Task: estimate the DFT-r2SCAN result for L12 Rh₃Ti ((110) biaxial strain, ε = +3.6%).
Answer: V/N 15 Å3/atom
In experiments on unstrained Rh3Ti (Pm-3m), the volume is 13.96 Å³/atom (diffraction).

Q: What does MACE-MPA-0 (machine-learned potential) give for Ta₂PbBaO₆ in P4/mmm, tetragonal?
A: The bulk modulus is 171 GPa.

Q: What does r2SCAN+D3(BJ) give for PF₃ (trifluorophosphine) in P6₃, hexagonal (under an applied pressure of 1 GPa) (remark: doubtful)?
A: The hole eff. mass (directional harmonic avg.) is 7.147 m_e.

Q: What does PET-OMAD-S (machine-learned potential) give for AsTe in Fm3̄m, cubic?
A: The V/N is 25 Å3/atom.

Task: estimate the DFT-PBEsol result for Ni₄Pd₂Pt in R3m, rhombohedral (FM ordering).
Answer: density of electronic states g(E) within roughly 0.4 eV on either side of the Fermi level 1.482 states/eV per atom, spin polarisation in the vicinity of the Fermi level -58.19 % and largest atomic spin magnetic moment 0.774 μ_B

Q: What does r2SCAN+D3(BJ) give for Pt₂SnSe₆ in C2/m, monoclinic (+1% uniaxial strain parallel to [010])?
A: The longest Pt–neighbour distance in the first coordination sphere is 2.525 Å and the average transverse strain is -0.320 %.

Q: What does DFT-r2SCAN give for Tl₅HF₄ in C2/m, monoclinic?
A: The V/N is 21 Å3/atom.

Task: estimate the SCAN result for Al₄NPAs₂ in P4̄m2, tetragonal.
Answer: V/N 18 Å3/atom